At the AM05 level, MnCoPd2 (Pmmm) shows a V/N of 13.3 Å³ per atom.
At the DFT (LDA) level, cubic BaZrO3 (Pm-3m) (+1.6% uniaxial strain along [111]) shows a V/N of 14.5 Å³ per atom. Experimentally, unstrained BaZrO3 (Pm-3m) has a volume of 14.73 Å³/atom (diffraction).